First-principles data

PBEsol predicts that MoTiS$_4$ (space group No. 65) has a volume per atom of 18.4 Å^3/atom.

PBEsol predicts that an isolated sheet of In$_3$Al$_2$GaSe$_4$Te$_2$ has an EA of 4.04 eV.

r2SCAN predicts that YInGaN$_3$ (space group No. 12) (keeping the YInAlN$_3$ lattice) has a m$_e$* of 0.15 m₀.

LDA gives Al$_2$CoCu (space group No. 123) (uniaxial [110] strain of +2.4%) a lowest optical phonon frequency at Γ (imaginary shown as negative) of 158.8 cm^-1.

GFN1-xTB (tight binding) gives SnSi2 (space group C2/m) (+1% uniaxial strain along [001]) an elastic strain energy of 0.582 meV per atom and a stress along the uniaxial loading direction (positive for tension) of 0.599 GPa.

PBE predicts that Zr$_3$N$_2$O$_3$ (space group No. 63) (+1.2% (001) biaxial strain) has an elastic strain energy of 4.247 meV per atom and a half-trace of the in-plane stress tensor (compression negative) of 4.061 GPa.

PET-MAD-S 1.6 (machine-learned potential) gives Ti$_3$MoSi$_3$Ge (space group No. 6) (+2% (001) biaxial strain) an elastic strain energy of 7.171 meV per atom and a half-trace of the in-plane stress tensor (compression negative) of 3.668 GPa.

PET-MAD-S 1.6 (machine-learned potential) predicts that ordered Si$_{0.5}$Ge$_{0.25}$Sn$_{0.25}$ (space group No. 160) (uniaxial [1$\bar{1}$00] strain of +1.6%) has an elastic strain energy of 1.690 meV per atom and a stress along the uniaxial loading direction (positive for tension) of 1.424 GPa.

HSE03 predicts that LaCuOSe (space group P4/nmm) (+1% biaxial strain in the (001) plane) has a computed energy band gap of 2.47 eV. Experiment gives unstrained LaCuOSe (tetragonal, P4/nmm) a band gap of 2.82 eV (direct).

PBEsol+D3 gives CdZn$_3$S$_2$Se$_2$ (space group No. 35) (under biaxial strain of +2.4% in the (100) plane, other dimensions fixed) a m$_e$* of 0.12 m₀.

PBE+D3 gives ZnSiN2 (space group R-3m) a reciprocal of the direction-averaged inverse hole effective mass of 0.673 m₀, a Hill-averaged shear modulus G$_H$ of 122.2 GPa, an E$_{VRH}$ of 313.5 GPa, an elastic modulus C$_{11}$ of 532.8 GPa and an elastic modulus C$_{12}$ of 127.5 GPa.

MACE-MPA-0 (machine-learned potential) predicts that ScInO$_3$ (space group No. 12) has a lowest optical phonon frequency at Γ (imaginary shown as negative) of 46.39 cm^-1.

r²SCAN+rVV10 predicts that 1T-TiTe$_2$ (space group No. 164) (+3% (0001) biaxial strain) has a computed energy band gap of 0.00 eV. In the lab, unstrained TiTe2 (P-3m1) shows a band gap of 0 eV (metallic, no gap).

LDA gives Mg$_3$As$_2$ (space group No. 224) (remark: without LO-TO splitting) a highest phonon wavenumber at q = 0 (without LO–TO splitting) of 367 cm^-1.

PBEsol gives LiMgIn2 (space group F-43m) (at 1.5 GPa) a lattice parameter a of 6.965 Å, a mass density of 5.130 g/cm3, an average nearest-neighbor distance of 3.016 Å, a minimum first-shell coordination distance d$_{min}$ of Mg of 3.016 Å, a longest center-to-vertex distance in the Mg coordination polyhedron of 3.016 Å and a volume change of -3.628 %.

GFN1-xTB (tight binding) predicts that ordered CoGe$_{0.25}$Si$_{0.75}$ (space group No. 146) has a volume per atom of 11.6 Å^3/atom.

LDA predicts that Co2NiSn6 (space group P-3m1) has a mean density of states in a window of roughly ±0.2 eV centred on E$_F$ of 0.378 states/eV per atom.

MACE-MPA-0 (machine-learned potential) predicts that NbNiAl$_2$ (space group No. 119) (under biaxial strain of +3% in the (001) plane, other dimensions fixed) has a lowest optical phonon frequency at Γ (imaginary shown as negative) of 95.63 cm^-1.

PBEsol predicts that TiNi (space group No. 129) has a mass density of 6.728 g/cm3, an average nearest-neighbor distance of 2.475 Å, a lattice parameter a of 3.063 Å, a lattice constant c of 5.606 Å and a mean distance d$_{avg}$ of the 9 nearest atoms from the Ni site of 2.539 Å. In the lab, TiNi (phase not stated) shows a density of 6.45 g/cm³ (55-Nitinol, near-equiatomic).

GFN1-xTB (tight binding) gives Co$_2$NiSi$_6$ (space group No. 139) (-1% (100) biaxial strain) an elastic strain energy of 1.525 meV per atom and a half-trace of the in-plane stress tensor (compression negative) of -1.943 GPa.

PBEsol predicts that NaAsSeTe (space group No. 160) has a volume per atom of 25.2 Å^3/atom.

r2SCAN gives an isolated sheet of ordered W$_{0.5}$Mo$_{0.5}$O$_3$ (+0.8% in-plane biaxial strain) (remark: doubtful) an IP of 8.64 eV.

PBE gives W$_3$Co$_3$GeSi$_2$ (space group No. 189) a mass density of 12.12 g/cm3, an average nearest-neighbor distance of 2.386 Å, a lattice parameter a of 6.055 Å, a lattice constant c of 3.699 Å and a mean distance d$_{avg}$ of the 7 nearest atoms from the W site of 2.609 Å.

r2SCAN gives LaZn$_2$ (space group No. 74) (+0.8% (001) biaxial strain) a lattice parameter a of 4.711 Å, a b lattice parameter of 7.683 Å, a lattice constant c of 7.349 Å, a mass density of 6.734 g/cm3, an average nearest-neighbor distance of 2.784 Å and a minimum first-shell coordination distance d$_{min}$ of La of 3.151 Å. Experimentally, LaZn2 (Imma) has a = 4.689, b = 7.638, c = 7.593 Å (diffraction, on the paper's own axes).